DFT results

- Al1 C1 O1 Sc1 [P63mc, No. 186]: r2SCAN, of the electrons alone, at long wavelengths RI 2.650, birefringence 0.400
- B2 Mn1 O6 Zr1 [R-3, No. 148]: HSE06, on the structure from r2SCAN+U, of the electrons alone, at long wavelengths RI 1.866, birefringence 0.103
- SrMgHf7O16 [P1]: PBE0, of the electrons alone, at long wavelengths RI 1.985, birefringence 0.026
- cubic potassium metatantalate: r2SCAN, of the electrons alone, at long wavelengths RI 2.217, birefringence 0.000; vs expt.: refractive index = 2.152 (single crystal, refractive index at 1539 nm)
- beta-TaON [P21/c]: HSE06, of the electrons alone, at long wavelengths RI 2.672, birefringence 0.245
- Ni1 O6 Si2 Zn1 [C2/c, No. 15]: HSE06, on the structure from r2SCAN+U, of the electrons alone, at long wavelengths RI 1.745, birefringence 0.043
- Bi12 Ge1 O20 [I23, No. 197]: r2SCAN, of the electrons alone, at long wavelengths RI 2.381, birefringence 0.000; vs expt.: refractive index = 2.548 (single crystal, at 632.8 nm)
- G-lanthanum pyrosilicate [P21/c, No. 14]: r2SCAN, of the electrons alone, at long wavelengths RI 1.796, birefringence 0.007; vs expt.: La2Si2O7 (phase not stated): refractive index = 1.762 (at 589 nm, greatest principal value)
- barium bismuth indium sulfide (Ba2BiInS5) [Cmc21, No. 36]: r2SCAN, of the electrons alone, at long wavelengths RI 2.500, birefringence 0.236
- Co3 Ga4 O24 P6 [P-1, No. 2]: HSE06, on the structure from r2SCAN+U, of the electrons alone, at long wavelengths RI 1.733, birefringence 0.027
- Ag2 Ge1 Mg1 Se4 [I-4, No. 82]: r2SCAN, of the electrons alone, at long wavelengths RI 2.674, birefringence 0.027
- Sr4Cu2O7 [P21/c]: r2SCAN, of the electrons alone, at long wavelengths RI 2.576, birefringence 0.311